TiFe3 (space group Pm-3m) | PBEsol+DMFT | theoretical E_gap: 0.00 eV
Cd3MgS3Te (space group Amm2) | DFT (r2SCAN) | mean atomic volume: 21.8 A^3/atom
krypton (Kr) (space group Fm-3m), at a pressure of 1.5 GPa | rVV10 | effective mass of electrons: 0.38 m0; vs expt.: Kr (solid, Fm-3m) at ambient pressure: electron mass = 0.5 m_e (from Wannier series of methyl iodide impurity, impurity absorption spectra)
Cr2B3 (space group Cmcm), +0.5% uniaxial strain along [010] | SevenNet-l3i5 (machine-learned potential) | mean atomic volume: 7.9 A^3/atom; vs expt.: unstrained Cr2B3 (Cmcm): volume = 8.10 Å³/atom (diffraction)
C2H6Zn (space group P21/c), at 4 GPa | r²SCAN+D4 | theoretical E_gap: 4.39 eV
BaBiSe2F (space group P4/nmm), +1% [110] uniaxial strain | DFT (r2SCAN) | theoretical minimum vertical band gap: 0.903 eV
KNbS3 (space group Amm2) | DFT (PBEsol) (remark: doubtful: the k-mesh, or the interpolation on it, may be too coarse) | minimum first-shell distance around Nb: 2.233 Å
KSrP (space group P4/nmm) | PET-OMAD-S+D3(BJ) (machine-learned potential) | elastic constant C44: 3.09 GPa | Voigt-Reuss-Hill Poisson ratio ν_VRH: 0.346 | longitudinal sound speed in the polycrystalline material: 3.440 km s⁻¹ | polycrystalline shear wave velocity: 1.670 km s⁻¹ | θD from elastic constants: 174.7 K
CaCoRuGe2 (space group I-4m2), +2.4% [001] uniaxial strain | vdW-DF | density of states N(E) averaged over approximately EF ± 0.2 eV: 0.590 states/eV per atom
BAl2N2As (space group P3m1) | DFT (r2SCAN) | formation energy per atom: -1.02 eV per atom
Sn3SSeTe (space group C2), C2 ordered phase, 71% dissimilar pairs | AM05 (remark: doubtful: it includes the strain energy of another functional's geometry) | relative energy E_rel (reference: Imm2 ordering): -0.851 meV/atom
Cr2NiCu (space group P4/mmm), at the lattice parameters of Cr2PtCu | EV93 | density of states N(E) averaged over approximately EF ± 0.4 eV: 1.185 states/eV per atom | largest local magnetic moment (spin contribution): 2.510 μ_B
ordered CaS0.25Se0.75 (space group Cmmm) | DFT-LDA | formation energy per atom: -2.16 eV per atom
CoNi5Al2 (space group I4/mmm) | PET-OMat-S (machine-learned potential) | formation energy per atom: -0.38 eV per atom
NiIn2SnO6 (space group R3) | DFT (r2SCAN) | cell parameter a: 5.374 Å | c: 14.22 Å | density ρ: 7.045 g cm⁻³ | average nearest-neighbour interatomic distance: 2.065 Å
MnPtBi2O8 (space group Cmmm) | PBEsol+DMFT | long-time d-shell moment in the paramagnet (maximum over sites): 3.065 μ_B | maximum instantaneous local moment of a d shell: 3.268 μ_B
AuZn5 (space group P4/mmm) | PET-MAD-S 1.6 (machine-learned potential) | Voigt–Reuss–Hill shear modulus: 7.29 GPa | Hill-averaged Young's modulus: 21.25 GPa | energy difference ΔE with respect to the Cmmm phase: 52.13 meV/atom | Voigt-Reuss-Hill Poisson ratio ν_VRH: 0.457
ThBi (space group Pm-3m) | hybrid DFT (HSE06) | formation energy per atom: -0.71 eV per atom
BaAgN (space group C2/c) | PET-OMat-S (machine-learned potential) (remark: without LO-TO splitting) | highest-frequency Γ mode without LO–TO splitting: 613 1/cm
CH4N2O (space group Pnma), at a pressure of 6 GPa | r²SCAN+D3(BJ) | mean atomic volume: 6.5 A^3/atom
Ni2CuIn (space group Fm-3m) | hybrid DFT (HSE06) | mean atomic volume: 13.1 A^3/atom
Ru2CuAl6 (space group C2/m) | DFT (PBEsol) | mean atomic volume: 13.9 A^3/atom
Ba2UMnS6 (space group Fm-3m), +1.5% [110] uniaxial strain | hybrid DFT (HSE06) | theoretical E_gap: 1.29 eV
CoAgBi6 (space group R-3) | PET-OMat-S (machine-learned potential) | formation energy per atom: 0.15 eV per atom